According to DFT-PBEsol, YTi2Si2 (P-3m1) has a heat of formation of -0.43 eV per atom.
According to SCAN, CsAlSeTe (Fmmm) has a computed direct band gap of 2.733 eV.
According to DFT-r2SCAN, Ti4GeSi7 (C2) (+1% strain applied along the [001] axis) (remark: doubtful: the average over energy may be far from the value at the Fermi level itself, and can even change the other way) has a density of electronic states g(E) within roughly 0.4 eV on either side of the Fermi level of 0.336 states/eV per atom.
At the TPSS level, ScGe2TaO6 (Fm-3m) (pressure: 1.5 GPa) shows an electron band mass of 0.28 m₀.
According to DFT-PBEsol, In3GaO6 (R3) (remark: doubtful) has a direction-averaged hole mass mh (harmonic mean) of 2.687 m₀.
At the B3LYP level, BiVO4 (P4/nbm) shows a computed E_gap of 2.62 eV.
According to DFT-PBEsol, HfZrNbN3 (P-3m1) ((0001) plane strained biaxially by -1.5%) has a strain component in the direction normal to (0001) of 1.492 %.
At the rSCAN level, wurtzite LiF shows a computed direct band gap of 8.413 eV. Experimentally, LiF (Fm-3m) has a band gap of 14.0 eV (approximate value).
According to DFT-HSE06, Ge3Si3N8 (P-6) (+3% uniaxial deformation along [1-100], cell otherwise fixed) has a computed direct band gap of 4.263 eV.
At the DFT-PBE level, In5GaP2Sb4 (Cm) (+1% biaxial strain in the (001) plane) shows an a of 23.55 Å, a lattice constant b of 4.529 Å, a lattice parameter c of 7.732 Å, a crystal density of 5.102 g cm⁻³, a mean nearest-neighbour (NN) spacing of 2.670 Å and a shortest In–neighbor distance in the first coordination shell of 2.582 Å.
According to DFT-HSE06, SiGe (P-3m1) (constrained to the SiSn lattice) has a computed E_gap of 0.00 eV. Experimentally, Si0.5Ge0.5 (alloy, amorphous) has an optical gap of 1.45 eV (film, hydrogenated a-Si,Ge:H, about 50 at.% Ge, glow discharge, Tauc plot).
At the DFT-r2SCAN level, stannite-type Cu2ZnSnS4 (+1.6% strain applied along the [001] axis) shows an average lateral strain of -0.595 %.
According to PET-MAD-S 1.6 (machine-learned potential), Na2AlBC2 (P-6m2) has a polycrystalline shear modulus in the Voigt-Reuss-Hill approximation of 37.75 GPa, a VRH-averaged elastic modulus E of 100.5 GPa, a c11 of 237.7 GPa, a c12 of 196.4 GPa, a c13 of 0.44 GPa and a c33 of 142.5 GPa.
At the HSE06@PBE level, MgZnSSe (P3m1) ((0001) plane strained biaxially by -1.5%) shows a computed E_gap of 2.62 eV.
At the DFT-r2SCAN level, β′-NbRu (-0.5% strain applied along the [110] axis) shows a density of electronic states g(E) within roughly 0.2 eV on either side of the Fermi level of 1.064 states/eV per atom and a ⟨vF⟩ of 4.991 10⁵ m/s.
According to PET-OMAD-S (machine-learned potential), In3P2Sb (P3m1) has a polycrystalline shear modulus in the Voigt-Reuss-Hill approximation of 24.43 GPa, a VRH-averaged elastic modulus E of 63.63 GPa, a c11 of 86.84 GPa, a c12 of 37.56 GPa, a c13 of 32.12 GPa and a c33 of 106.1 GPa.
At the PET-MAD-S 1.6 (machine-learned potential) level, lonsdaleite Ge (+1% strain applied along the [11-20] axis) shows a volume per atom of 23.2 A^3/atom. Measurements on unstrained Ge (Fd-3m) find a volume of 22.64 Å³/atom (298 K, diffraction).
According to PBE+SOC, InAlSb2 (R3m) (at 1.5 GPa) (remark: doubtful: the gap is so narrow that the bands may be crossed or inverted) has a computed E_gap of 0.13 eV.
At the DFT-PBEsol level, a sheet of Cd2SSe shows a lowest optical-branch frequency at the BZ center (negative for an imaginary mode) of 54.17 1/cm.
According to PET-MAD-S 1.6+D3(BJ) (machine-learned potential), Ga4TeSeS2 (P3m1) (remark: without LO-TO splitting) has a highest optical phonon frequency at Γ of 334 1/cm.
According to DFT-PBE, ScGa2AlO6 (R3) has a volume per atom of 10.3 A^3/atom.
At the DFT-PBEsol level, Heusler Cu2NiSn shows a volume per atom of 13.4 A^3/atom. Experiment gives Cu2NiSn (Fm-3m) a volume of 13.26 Å³/atom (diffraction).
At the DFT-PBEsol level, Cd2SnO4 (Pbam) shows a computed E_gap of 0.31 eV.
At the PBE+D3 level, ferroelectric NaNO2 shows an electron band mass of 2.99 m₀.
According to PBE0@PBE, tetragonal BaO2 (I4/mmm) has a computed E_gap of 4.66 eV.
At the DFT-PBE level, yavapaiite-type BaSnP2O8 (+2.4% uniaxial deformation along [001], cell otherwise fixed) shows an elastic strain energy of 3.150 meV/atom and a stress along the uniaxial loading direction (positive for tension) of 2.698 GPa.
According to DFT-PBEsol, Sc2AlGaN4 (P3m1) has an a of 3.343 Å, a lattice parameter c of 31.06 Å, a crystal density of 4.021 g cm⁻³ and a mean nearest-neighbour (NN) spacing of 1.962 Å.
According to PET-OMat-S (machine-learned potential), PdNiGeSi (Pm) (-1% strain applied along the [100] axis) has an elastic strain energy of 0.380 meV/atom and a stress along the uniaxial loading direction (positive for tension) of -0.850 GPa.
At the MACE-MPA-0 (machine-learned potential) level, Mo4IrPt2Ag (Pmm2) shows a heat of formation of -0.09 eV per atom.
At the MACE-MPA-0 (machine-learned potential) level, Ti2Zr2MoC5 (R3m) shows a c44 of 186.1 GPa, a Poisson's ratio from the Hill-averaged bulk and shear moduli of 0.236, an aggregate compressional wave velocity VP of 8.684 km/s, a polycrystalline transverse sound velocity of 5.105 km/s and a Debye temperature ΘD from the average sound velocity of 747.8 K.
According to r2SCAN+D3(BJ), β-GaSe (P63/mmc) (started as P63/mmc) has a volume per atom of 24.6 A^3/atom. In experiments on it, the volume is 24.13 Å³/atom (diffraction).
According to MACE-MPA-0+D3(BJ) (machine-learned potential), ZrHfO4 (I-4m2) (constrained to the ZrTiO4 lattice) (remark: without LO-TO splitting) has a highest optical phonon frequency at Γ of 682 1/cm.